formula & symmetry & experiment & method & result \\
\hline
2H-MoSeS & - & - & r2SCAN+rVV10 & V/N 19.3 Å³/atom \\
K2Lu2HfO6 & C2/m, #12 & - & r2SCAN & bulk modulus K 81 GPa \\
RuAl2 & I4/mmm, #139 & RuAl2 (Fddd): band gap = 0.3 eV (polycrystal, 95% dense, Arrhenius fit of resistivity above 500 K) & HSE06 & theoretical bandgap energy 0.45 eV \\
LaCu15CdZn8Ge7S32 & P-4, #81 & - & r2SCAN & E_form -0.62 eV per atom \\
Mn10Zn2C5 & C2/m, #12 & - & r2SCAN & magnetic moment 1.54 μ_B/atom \\
YMg2B2N4Br & P-3m1 & - & r2SCAN & E_form -1.37 eV per atom \\
Fe3B2 & P4/mbm, #127 & - & r2SCAN & bulk modulus K 235 GPa \\
Zn3Ga4N6 & P63mc, #186 & - & r2SCAN & E_form -0.37 eV per atom \\